orthorhombic InAl4As3Bi2 in Imm2, in the InAl4As3Sb2 lattice by DFT (r2SCAN) => nearest-neighbor distance averaged over all atoms 2.551 angstrom, average Bi-site bond length (4 nearest neighbors) 2.672 angstrom
orthorhombic ordered Al0.5In0.5N in Pmn2_1 by DFT (r2SCAN) => aggregate shear-wave velocity VS 3.971 km s⁻¹, Debye temperature from elastic wave velocities 563.9 K
tetragonal Sc6CoNi3Zn2 in I4mm, biaxially strained by +0.8% in the (001) plane by DFT (r2SCAN) => cell volume per atom 16.5 Å^3/atom
triclinic C5H3ClN2O2 in P1, at a pressure of 6 GPa by r2SCAN+rVV10 => theoretical smallest valence-to-conduction band gap at the same k-point 2.603 eV
rhombohedral Mo3AsP2 in R32 by DFT-PBEsol => compression modulus 225 GPa
trigonal Sn3S3Se2Te in P3m1 by optPBE-vdW => DOS near EF (about ±0.2 eV) 0.189 states/eV per atom
trigonal ordered CdBeS0.5Te1.5 in P3m1 by revM11 => theoretical band gap Eg 5.58 eV
cubic ordered MgS0.25Se0.75 in Pm-3m, ε_[110] = -0.8%, uniaxial by hybrid DFT (HSE06) => theoretical smallest valence-to-conduction band gap at the same k-point 2.770 eV
tetragonal BaPtSn2Si in I4mm by hybrid DFT (HSE06) => DOS near EF (about ±0.4 eV) 0.267 states/eV per atom, shear modulus (VRH average) 46.82 GPa, isotropic Young's modulus in the Voigt–Reuss–Hill (VRH) scheme 116.7 GPa, stiffness matrix element C11 136.6 GPa, stiffness matrix element C12 39.23 GPa, stiffness matrix element C13 50.66 GPa
trigonal TaTi2SiC4 in P3m1 by DFT (r2SCAN) => cell volume per atom 12.7 Å^3/atom
tetragonal Ru2NiPdP2 in P-4m2 by DFT (LDA) => cell volume per atom 13.2 Å^3/atom
hexagonal ordered W0.5Mo0.5S2 in P-6m2 by rev-vdW-DF2 => theoretical band gap Eg 0.88 eV [expt.: W0.5Mo0.5S2 (alloy, P63/mmc): band gap = 1.4 eV (photoluminescence at ambient conditions)]